First-principles data

C2K2Pt (space group P-3m1), +2% (0001) biaxial strain by PET-OMat-S+D3(BJ) (machine-learned potential) => average volume per atom 24.4 Å³/atom
N4Si2Zr (space group I-42d) by MACE-MPA-0 (machine-learned potential) => average volume per atom 10.8 Å³/atom
α-silicon nitride, -2.4% (0001) biaxial strain by PBEsol => average volume per atom 10.2 Å³/atom [experimental value: unstrained Si3N4 (P31c): volume 10.49 Å³/atom (diffraction)]
Mo2Ru3 (space group R-3m), -1% (10-10) biaxial strain by SevenNet-0 (machine-learned potential) => average volume per atom 14.7 Å³/atom
Fe2Ni5 (space group R-3m), -0.75% (11-20) biaxial strain by PBEsol => average volume per atom 10.5 Å³/atom
hexagonal zinc(II) selenide, +1.2% (10-10) biaxial strain by PBEsol+D3 => average volume per atom 22.6 Å³/atom [experimental value: unstrained ZnSe (P63mc): volume 22.39 Å³/atom (diffraction)]
ordered CdS0.5Se0.5 (space group Cm), 56% unlike-species pairs, Cm ordering by PBE => average volume per atom 27.9 Å³/atom
MoO6Se (space group P4/mmm) by PBE => average volume per atom 13.3 Å³/atom
wurtzite indium(III) phosphide (space group P63mc), +3% [0001] uniaxial strain by Vashishta (force field) => average volume per atom 26.2 Å³/atom [experimental value: unstrained InP (F-43m): volume 25.41 Å³/atom (diffraction)]
zinc blende cadmium(II) sulfide (space group F-43m), -0.5% (001) biaxial strain by Stillinger-Weber (force field) => average volume per atom 24.7 Å³/atom [experimental value: unstrained CdS (F-43m): volume 24.81 Å³/atom (diffraction)]
AlLiNbO6Sc (space group Pm) by MACE-MPA-0+D3(BJ) (machine-learned potential) => average volume per atom 12.3 Å³/atom
ordered Hg0.5Zn0.5S (space group P63mc) by PBEsol => average volume per atom 22.1 Å³/atom